Calculated properties

Compound, Space group, Case, Method, Remark, Result, experimental value
CaZn2N2, #164, -, ensemble Monte Carlo (on r2SCAN's valleys corrected by HSE06), -, electron v_avg from x = 0 to 50 nm under an applied field of 100 kV/cm 2.07 10⁷ cm/s; electron v_d (100 kV/cm) 2.30 10⁷ cm/s, -
Tm2In3, #83, (310) slab, r2SCAN, -, vacuum work function 3.6 eV, -
YInO3, Pnma, -, r2SCAN+rVV10, -, shear modulus 65 GPa; Young's modulus E 173 GPa, -
Mg2Al2Se5, #164, -, an optimally tuned hybrid (PBE-based), -, SR exact-exchange weight from optimal tuning 40.5 %; mean-square spread of the Wannier orbital chosen for optimal tuning 2.20 Å², -
BaAg2SiTe4, #23, (011) slab, r2SCAN+rVV10, perhaps lowered by a distortion, surface energy 0.5 J/m^2, -
ScInTe3, #161, (11-23) slab, r2SCAN+rVV10, -, surface energy 0.5 J/m^2, -
Nb4NiGe, #97, "(211) slab, spin-restricted", r2SCAN, -, surface energy 2.4 J/m^2, -
Hg2ZnSe3, #44, -, r2SCAN+rVV10, -, density 7.33 g/cc; formation energy ΔE_cp relative to the most competing phases 25 meV atom⁻¹; E_coh 2.30 eV per atom, -
Ti3Cu2, #129, -, r2SCAN, -, net magnetic moment μ 0.0 μB/atom, -
Hg2SnSiP4, I-4, -, HSE06, -, "a-axis lattice thermal conductivity at 300 K (BTE, HSE06) 2.73 W m-1 K-1; phononic thermal conductivity κ_ph parallel to the crystallographic b axis at 300 K from the BTE at the HSE06 level 2.73 W m-1 K-1; κ_L along c at 300 K (HSE06, phonon BTE) 2.52 W m-1 K-1; cutoff MFP giving half of the total lattice thermal conductivity at 300 K by the BTE with the HSE06 hybrid functional 117.5 nm; average lattice thermal conductivity without isotope scattering at 300 K from the Boltzmann transport equation using HSE06 2.69 W m-1 K-1; relative weight of the four-phonon channel in the scattering of phonons that carry heat, from HSE06-based Boltzmann transport at 300 K 24.5 %", -
TiVO3, #161, -, r2SCAN+U, -, E_f -2.9 eV per atom, -
Mg3Rh3Sn, R-3m, -, r2SCAN, -, E_f -0.6 eV per atom, -
NbPt6Ga, #225, -, anisotropic Eliashberg theory in r2SCAN, -, r2SCAN superconducting critical temperature from the anisotropic Eliashberg equations 0.0 K, -
SrBi4Ti4O15 (strontium bismuth titanate), #139, -, HSE06, -, mean atomic volume 12 Å3/atom, -
pyrochlore Y2Pt2O7, -, -, HSE06, without LO-TO splitting, highest Γ-point phonon frequency 729 cm-1, -
MgAgBi, #216, -, "Meep, on r2SCAN+rVV10", -, dense-line contrast of the mask 93.8 %; mask-induced best-focus difference between two pitches 17.2 nm, -
Na3SbO4 (sodium orthoantimonate), #13, -, r2SCAN+rVV10, -, mean atomic volume 12 Å3/atom, volume = 12.21 Å³/atom (diffraction)
Th3Co2Sn7, #65, -, r2SCAN, -, shear modulus 46 GPa; Young's modulus E 119 GPa, -
Ti3ZnB4, #187, -, r2SCAN, -, "v_F 4.86 10⁵ m/s; plasma frequency ω_p along a 4.66 eV; plasma frequency for light polarized along b 4.66 eV; ħω_p,c 1.69 eV", -
CaZrN2, #166, -, r2SCANh, -, theoretical band gap E_g 1.4 eV, -
Zn2In2O5, #160, -, HSE06, -, theoretical min. direct gap 2.47 eV; density 6.29 g/cc; formation energy ΔE_cp relative to the most competing phases 86 meV atom⁻¹, -
Ba2V3O9, #4, -, "Meep, on r2SCAN with the gap of HSE06", -, 365 nm extinction ratio as a wire-grid polarizer 0.0 dB; wire-grid polarizer transmittance at 365 nm 96 %, -
Au3Zn, #64, -, r2SCAN, -, E_f -0.1 eV per atom, -
Bi3InTa4O16, #1, -, G0W0 with spin-orbit coupling, -, theoretical band gap E_g 4.3 eV, -
MgRh2Ge2O8, #44, "temperature: 300, grain: 20", "Boltzmann equation in PET-OMat, on a structure that the potential relaxed and DFT didn't", -, direction-averaged κ_L for 20 nm grains at 300 K from the phonon BTE with an MLIP 4.35 W m-1 K-1, -
Li3OCl (lithium oxychloride), #221, -, HSE06, -, mean atomic volume 11 Å3/atom, -
Y3GaSe2, C2/m, "temperature: 300, grain: 20", Boltzmann equation in r2SCAN, -, "average frequency-normalised phonon linewidth at 300 K (Boltzmann transport, r2SCAN) 0.45 %", -
orthorhombic LaInO3, Pnma, -, r2SCAN+rVV10, -, density 7.19 g/cc; formation energy ΔE_cp relative to the most competing phases -39 meV atom⁻¹; E_coh 5.95 eV per atom, -
Zn2GeS4, I-4, -, r2SCAN+rVV10, -, theoretical band gap E_g 2.4 eV, -
SrAgIn4, #63, -, r2SCAN, -, electrical resistivity of a square nanowire 8 nm wide at 300 K (r2SCAN) 43.4 μΩ cm, -
NiPtF6, #148, -, HSE06, -, theoretical band gap E_g 4.3 eV, -
β-boron oxide, #36, temperature: 300, r2SCAN, -, "lattice thermal conductivity along the most conductive direction at 300 K (BTE, r2SCAN) 117.49 W m-1 K-1; mean κ_lat at 300 K with no phonon–isotope scattering (r2SCAN phonon BTE) 112.42 W m-1 K-1; Γ_4ph/Γ_total of heat-carrying phonons at 300 K (r2SCAN, BTE) 2.2 %; Λ at κ_cum/κ_L = 0.5 (r2SCAN phonon BTE, 300 K) 163.9 nm; phononic thermal conductivity κ_ph parallel to the crystallographic a axis at 300 K from the BTE at the r2SCAN level 117.49 W m-1 K-1; component of the lattice thermal conductivity tensor along b at 300 K (DFT-r2SCAN, BTE) 98.41 W m-1 K-1", B2O3 (amorphous): thermal conductivity = 0.58 W/(m K) (300 K)